DFT results

DFT-r2SCAN gives the (0 0 1) surface plane of Zr$_5$Te$_4$ (No. 87) (3.8 Å thick film) an electron affinity (EA) of 3.58 eV. MS-B86bl gives the (1 0 0) surface plane of Ruddlesden-Popper Sr$_2$TiO$_4$ (7.7 Å thick film) an electron affinity (EA) of 1.42 eV. DFT-HSE06 gives the (1 0 0) surface plane of Cd$_3$Hg$_2$S$_3$Se$_2$ (No. 5) (9.4 Å thick film) an electron affinity (EA) of 4.38 eV. DFT-PBEsol predicts that the (1 0 0) surface plane of Mg$_2$HgZnS$_4$ (No. 121) (11.3 Å thick film) has an electron affinity (EA) of 4.03 eV. DFT-HSE06 gives the (0 0 1) surface plane of Pb$_2$O$_3$ (No. 62) (8.8 Å thick film) an electron affinity (EA) of 3.76 eV. rev-vdW-DF2 gives a sheet of Sb2STe2 (P2/m) (2 layers) an electron affinity (EA) of 4.86 eV. HLE17 gives the (0 1 0) surface plane of wurtzite-derived BeSiN$_2$ (8.6 Å thick film) an electron affinity (EA) of 3.63 eV. DFT-PBEsol gives the (1 0 0) surface plane of K$_2$CdGeO$_4$ (No. 82) (14.7 Å thick film) an electron affinity (EA) of 3.54 eV. DFT-PBEsol predicts that the (11-20) surface of V2O3 (R-3) (7.2 Å film) has an electron affinity (EA) of 4.35 eV. DFT-r2SCAN predicts that a 2D slab of CoCl$_3$ (No. 162) (2-layer stack) has an electron affinity (EA) of 5.41 eV. DFT-r2SCAN gives the (11-20) surface plane of BaSrTe$_2$ (No. 160) (7.0 Å thick film) an electron affinity (EA) of 2.06 eV. HSE03 gives a 2D slab of ZrSe$_2$ (No. 187) (3-layer stack) (remark: doubtful) an electron affinity (EA) of 5.54 eV. Measurements on ZrSe2 (P-3m1) find an electron affinity of 5.02 eV ((001) face, photoemission threshold minus known band gap). DFT-HSE06 predicts that the (1 0 0) surface plane of CsKS (No. 129) (10.1 Å thick film) has an electron affinity (EA) of 0.94 eV. r2SCAN+SOC predicts that the (100) surface of In2Al3P2As3 (C2) (4.5 Å film) has an electron affinity (EA) of 4.68 eV. DFT-HSE06 predicts that the (110) surface of NaAgC2 (P4/mmm) (13.1 Å film) has an electron affinity (EA) of 3.44 eV. DFT-HSE06 gives the (11-20) surface plane of YInSnBr$_6$ (No. 149) (7.4 Å thick film) an electron affinity (EA) of 2.76 eV. DFT-HSE06 gives the (1 1 1) surface plane of K$_2$NiF$_6$ (No. 225) (14.0 Å thick film) an electron affinity (EA) of 4.97 eV. r2SCAN+rVV10 gives the (1 0 0) surface plane of BeCN$_2$ (No. 119) (11.8 Å thick film) an electron affinity (EA) of 2.03 eV. DFT-HSE06 predicts that the (1 1 0) surface plane of NbMnCoGa (No. 216) (4.2 Å thick film) (remark: doubtful) has an electron affinity (EA) of 4.20 eV. DFT-HSE06 gives substitutional magnesium on the phosphorus site in a sheet of AgP$_2$VS$_6$ (on 1 of 4 sublattice sites) (remark: not the ground state; doubtful) an electron affinity (EA) of 5.63 eV. r2SCAN+SOC gives the (0001) surface plane of Ca$_3$InN$_3$ (No. 176) (5.0 Å thick film) an electron affinity (EA) of 2.69 eV. vdW-DF2 predicts that a thin film exposing the (100) face of Sc$_5$SbSe$_5$ (approximately 12 Å thick, indexed in the ordered unit cell, with Bi on the outermost Sc sites) has an electron affinity (EA) of 4.13 eV. r2SCAN+D4 predicts that the (11-20) surface plane of Ga$_3$AlN$_4$ (No. 160) (6.3 Å thick film) has an electron affinity (EA) of 3.71 eV. DFT (LDA) gives the (1 0 0) surface plane of BaSO$_4$ (No. 62) (4.4 Å thick film) an electron affinity (EA) of 1.81 eV.